{"compound": "monoclinic Sn2Ni3Ag2", "space_group": "C2/m", "system": "-1.5% uniaxial deformation along [010]", "method": "GGA-PBE", "mean atomic volume [A^3/atom]": 17.6}
{"compound": "tetragonal Pt3Fe", "space_group": "P4/mmm", "system": "(001) plane strained biaxially by +1.5%", "method": "GGA-PBEsol", "mean atomic volume [A^3/atom]": 14.5, "expt.": "unstrained Pt3Fe (Pm-3m): volume = 14.42 Å³/atom (diffraction)"}
{"compound": "orthorhombic CoMnB", "space_group": "Fmmm", "method": "PET-OMat-S (machine-learned potential)", "mean atomic volume [A^3/atom]": 8.8}
{"compound": "cubic ordered Sc0.75In0.25N", "space_group": "Pm-3m", "system": "under an applied pressure of 10 GPa", "method": "r²SCAN", "mean atomic volume [A^3/atom]": 11.2}
{"compound": "GaAl3N4", "space_group": "P-43m", "method": "DFT-LDA", "mean atomic volume [A^3/atom]": 10.4}
{"compound": "trigonal Mo3WSe2Te6", "space_group": "P3m1", "system": "(0001) plane strained biaxially by +3%", "method": "rev-vdW-DF2", "mean atomic volume [A^3/atom]": 25.2}
{"compound": "orthorhombic InAgAsCl", "space_group": "I212121", "method": "GGA-PBEsol", "mean atomic volume [A^3/atom]": 27.2}
{"compound": "CoPt2Ni9", "space_group": "P4/mmm", "method": "GGA-PBE", "mean atomic volume [A^3/atom]": 11.8}